crystal  symmetry  system  method  remark  result  observed
TaMoO4  Cmmm  -  r²SCAN+U  -  computed energy gap 1.32 eV  -
Y₂Ir₆Ga₉  P6/mmm  -  DFT (r2SCAN)  -  computed energy gap 0.00 eV  -
Ag₂ZnSiO₄  Pc  -  DFT (r2SCAN)  no self-trapped carrier was found  electron self-trapping energy 0.00 eV  -
Sr8Cu4(AsO4)7(CO3)F  Pm  -  r²SCAN+U  -  shear modulus μ 21 GPa; Young's modulus 56 GPa  -
Pb2P2S6  P21/c  -  DFT (r2SCAN)  -  density ρ 4.65 g/cm3; energy relative to competing phases -50 meV/atom; cohesive energy 3.56 eV/atom  density 4.78 g/cm³ (monoclinic)
YScMg6  Fm-3m  -  DFT (r2SCAN)  -  density ρ 2.40 g/cm3; cohesive energy 2.34 eV/atom; Fermi-level density of states 0.862 per eV per atom  -
KLiSc₂Te₄  Cmcm  -  r²SCAN+rVV10  -  ΔEf -1.37 eV/atom  -
SrHgTe2  Pnnm  -  hybrid DFT (HSE06)  -  computed energy gap 2.45 eV  -
TmCuO2  P2/c  -  DFT (r2SCAN)  no self-trapped carrier was found  EST(h⁺) 0.00 eV  -
MgNiIn  F4̄3m  -  DFT (r2SCAN)  -  density ρ 5.78 g/cm3; energy relative to competing phases 116 meV/atom; cohesive energy 3.02 eV/atom; Fermi-level density of states 0.53 per eV per atom  -
(010)-oriented ordered In₀.₂Al₀.₈N surface  Cmc2₁  -  DFT (r2SCAN)  -  surface formation energy 2.15 J m-2  -
TiMoTc₂  Fm3̄m  -  DFT (r2SCAN)  -  density ρ 9.50 g/cm3; energy relative to competing phases -50 meV/atom; cohesive energy 6.11 eV/atom; Fermi-level density of states 0.32 per eV per atom  -
La₂(CN₂)₃  C2/m  -  DFT (r2SCAN)  -  bulk modulus B0 89 GPa  -
Pd₁₆BeBi₇  P1̄  -  DFT-PBEsol  -  density ρ 12.51 g/cm3; energy relative to competing phases 62 meV/atom; Fermi-level density of states 0.40 per eV per atom  -
CrAsO4  Pnma  -  hybrid DFT (HSE06)  the magnetic order is undecided  max. atomic moment 2.41 Bohr magnetons; saturation magnetic polarisation Js 0.00 T; lowest energy among non-FM spin configurations, referenced to FM -1 meV per magnetic atom  -
(210)-oriented ordered Ni₂Sn₀.₅Ge₀.₅ surface  P2₁/m  spin-unpolarized  DFT (r2SCAN)  -  workfunction 4.72 eV  -
NaHf8Cu4Si8P4Te2Se2Cl  I4/mmm  -  r²SCAN+rVV10  -  computed energy gap 0.00 eV  -
MgZn2Se3  Cmc21  (100) surface  DFT (r2SCAN)  -  ionization energy 6.40 eV  -
hafnium silicon telluride  P4/nmm  -  DFT (r2SCAN)  -  ΔEf -0.79 eV/atom  -
KSr₂CuO₃  Pmma  -  DFT (r2SCAN)  -  magnetization M 0.00 μB per atom  -
K₄Nb₆O₁₃  I4/mmm  -  DFT (r2SCAN)  -  density ρ 4.79 g/cm3; energy relative to competing phases 45 meV/atom; cohesive energy 5.98 eV/atom; Fermi-level density of states 0.10 per eV per atom  -
gallium(III) telluride  I4̄  Si-for-Ga substitution (Si_Ga)  derived from HSE06, and from a hydrogen-like model (on r²SCAN+rVV10's band mass), and from the study of a defect (r²SCAN+rVV10, against HSE06's band edges)  -  formation energy of ionized Si with the Fermi level at the conduction band minimum 0.01 eV  -
strontium zinc oxide  P4̄m2  -  hybrid DFT (HSE06)  -  computed energy gap 1.25 eV  SrZnO2 (Pnma): band gap 3.95 eV (nanostructure, optical absorption edge)
TaV3Se8  P-6m2  -  r²SCAN+rVV10  -  density ρ 6.37 g/cm3; energy relative to competing phases 29 meV/atom; cohesive energy 4.60 eV/atom; Fermi-level density of states 0.15 per eV per atom  -
(111)-oriented face-centered cubic palladium surface  -  -  DFT (r2SCAN)  -  surface formation energy 1.55 J m-2  Pd (fcc, Fm-3m): mean surface energy 2.1 J/m²
(001)-oriented CsNa₂As surface  Pmmn  -  r²SCAN+rVV10  -  surface formation energy 0.36 J m-2  -
(001)-oriented gadolinium pyrogermanate surface  P4₁2₁2  -  DFT (r2SCAN)  -  surface formation energy 1.08 J m-2  -
LuInF₆  Pmn2₁  -  DFT (r2SCAN)  -  cell volume per atom 11.5 A^3/atom  -
(001)-oriented CsGaTe₂ surface  C2/c  -  DFT (r2SCAN)  -  semilocal ionisation potential IP = E_vac − EV 4.39 eV; electron affinity χ from a semilocal functional 2.61 eV  -
SrGeN₂  P2₁/c  -  DFT (r2SCAN)  -  density ρ 5.14 g/cm3; energy relative to competing phases 30 meV/atom; cohesive energy 4.52 eV/atom  -
pre-perovskite PbTiO3  I4/m  -  the study of doping limits (r²SCAN, against HSE06's band edges)  -  upper limit of the Fermi level under n-type doping, measured down from the CBM 0.34 eV; p-type pinning level E_pin − E_VBM 0.88 eV  -
Ga₂ZrSe₄  R3m  -  hybrid DFT (HSE06)  -  computed energy gap 1.15 eV  -